First-principles data

Compound, Symmetry, System, Functional, Remark, Result, lab value
D023 HfAl₃, -, -, r²SCAN, -, magnetic moment per atom 0.00 μB per atom, -
hexagonal ThBe₂H₂, P6/mmm, -, r²SCAN, -, crystallographic density Dx 7.60 g/cm3; E_compound − E_competing phases 105 meV atom⁻¹; cohesive energy Ec 3.93 eV per atom; electronic DOS g(EF) 0.11 per eV per atom, -
LaNiCu4, Cmmm, -, r²SCAN, -, cell volume per atom 15.1 Å³/atom, -
orthorhombic PtSiS, Pca2₁, -, HSE, -, formation enthalpy -0.85 eV per atom, -
MgBe2As2, P-3m1, -, HSE06+D3, -, calculated band gap 0.92 eV, -
orthorhombic Zr₂Zn₃Ga₃, Fmmm, -, r²SCAN, -, cell volume per atom 16.4 Å³/atom, -
rhombohedral Na₂LiAlF₆, R3̄, -, r²SCAN, without LO-TO splitting, top zone-centre optical mode 604 cm⁻¹, -
rhombohedral Rb₄MgP₂, R3̄m, -, r²SCAN+rVV10, -, crystallographic density Dx 2.52 g/cm3; E_compound − E_competing phases 79 meV atom⁻¹; cohesive energy Ec 2.18 eV per atom, -
cubic K₂UZrO₆, Fm3̄m, -, "r²SCAN, of the electrons alone, at long wavelengths", -, refractive index (RI) 2.145; birefringence 0.000, -
monoclinic NbWO₂Cl₄, Cm, -, r²SCAN+rVV10, -, formation enthalpy -1.84 eV per atom, -
rhombohedral BaTeO₃, R3c, -, optB86b-vdW, -, formation enthalpy -2.06 eV per atom, -
trigonal AgBe₃AlS₅, P3m1, -, r²SCAN, -, cell volume per atom 16.0 Å³/atom, -
rhombohedral RbNaI₂, R3̄m, -, a fit to the RPA's screening (on r²SCAN's bands), -, inverse range of the dielectric screening 1.12 Å⁻¹, -
BaSnS2, P21/c, -, DD-r²SCANH with spin-orbit coupling, -, "DD-r²SCANH direct–fundamental gap difference Eg,dir − Eg 0.03 eV", -
trigonal Be₂Br₃F, P3̄1m, -, r²SCAN, -, E_compound − E_competing phases 18 meV atom⁻¹, -
orthorhombic CaPbBr₄, Fdd2, -, optB86b-vdW, -, magnetic moment per atom 0.00 μB per atom, -
cubic LaO(OH), P2₁3, -, r²SCAN, -, cell volume per atom 13.3 Å³/atom, -
AgI, F-43m, -, r²SCAN+D4, -, formation enthalpy -0.28 eV per atom, formation enthalpy = -0.3233 eV/atom (zinc blende (γ))
tetragonal CaPtSi₃, I4mm, -, isotropic Eliashberg theory in r²SCAN, -, isotropic Eliashberg Tc 1.7 K, "superconducting temperature = 2.3 K (from the heat capacity's onset, on a polycrystal with impurity phases)"
rhombohedral LaCd₂SbO₆, R3, -, "a calculation of effective masses (r²SCAN on HSE06's structure, without spin-orbit coupling)", -, lowest hole effective mass in any crystal direction 4.14 m_e; effective hole mass mh* along the direction of largest mass 4.21 m_e; vertical energy spacing from the valence band edge to the next band below 0.15 eV; minimum interband spacing to the next-higher band over near-edge electron states 2.79 eV; smallest separation ΔE_min to the next band for near-edge hole states 0.00 eV, -
hexagonal InGaO₃, P6₃/mmc, -, GGA-PBEsol, -, "mean frequency-normalised phonon line width from PBEsol at room temperature 1.7 %; smallest principal value of the PBEsol BTE lattice thermal conductivity tensor at room temperature 20.29 W/m-K; lattice thermal conductivity anisotropy κ_max/κ_min at room temperature (PBEsol, BTE) 1.08; largest principal value of the PBEsol BTE lattice thermal conductivity tensor at room temperature 21.94 W/m-K; Λ50 (PBEsol phonon BTE, 300 K) 104.2 nm; orientation-averaged κph at room temperature with all elements monoisotopic, from PBEsol Boltzmann transport 21.48 W/m-K", -
tetragonal CaMg₄Ag₂Ge₂, P4/mmm, -, r²SCAN, -, magnetic moment per atom 0.00 μB per atom, -
orthorhombic SnF₂, Ama2, -, r²SCAN, -, high-frequency dielectric constant ε∞ 3.15; min. optical phonon freq. (Γ point) -23 cm⁻¹; highest zone-centre phonon wavenumber with the longitudinal-optical (LO) correction 457 cm⁻¹, -
tetragonal CsAuZn, P4/nmm, -, GGA-PBEsol, -, "electron-phonon resistivity at room temperature along the direction of highest conductivity 25.58 μΩ cm; maximum-to-minimum directional resistivity ratio 8.51; square-wire resistivity ρ (w = 8 nm, T = 300 K) 45.6 μΩ cm", -
monoclinic Mg₂Zr₃S₆, C2/m, -, r²SCAN, -, formation enthalpy -1.69 eV per atom, -
cubic Zr₃Pd₄As₄, P4̄3m, -, r²SCAN+rVV10, -, static dielectric constant ε0 20.6, -
trigonal PbGe₂Br₃Cl₃, P31m, -, rev-vdW-DF2, -, formation enthalpy -0.86 eV per atom, -
triclinic Sb₂O₂ICl, P1̄, -, the Wannier-Mott model (on r²SCAN's masses and permittivity), -, Wannier–Mott exciton Rydberg energy Ry* 0.274 eV; a_exc (Wannier-Mott) 6.1 Å, -
trigonal ZrNb₃Sn₂C₂, P3m1, "wavelength: 450, thickness: 10", GGA-PBEsol, -, plasma energy (minimum over polarisation directions) 2.94 eV; spectral reflectance at 450 nm 48 %; plasmonic FOM (−Re ε/Im ε) at 450 nm 0.00; color coordinate L* 74; color coordinate a* 2; yellowness (b*) -2, -
rhombohedral CsBe₂(BO₃)F₂, R32, -, r²SCAN, -, r2SCAN electronic dielectric constant 2.24, -
AuHS, C2/m, -, r²SCAN, -, high-frequency dielectric constant ε∞ 5.45, -
monoclinic ZnAc₂SnO₆, P2₁/c, temperature: 300, "Boltzmann equation in PET-MAD, on a structure that the potential relaxed and DFT didn't", -, "average lattice thermal conductivity at room temperature from the Boltzmann transport equation with a machine-learned potential 1.89 W/m-K; highest principal lattice thermal conductivity at room temperature from the Peierls–Boltzmann equation with a machine-learned force field 1.95 W/m-K; MLIP-BTE phonon thermal conductivity at room temperature, minimised over all directions 1.84 W/m-K; κL anisotropy (max/min) at room temperature from the phonon BTE with an ML potential 1.06; direction-averaged LTC in the isotopically pure limit at room temperature (MLP-based phonon BTE) 1.90 W/m-K; MLIP-predicted mean relative line width of the phonon modes at room temperature from the Peierls-Boltzmann equation 5.1 %", -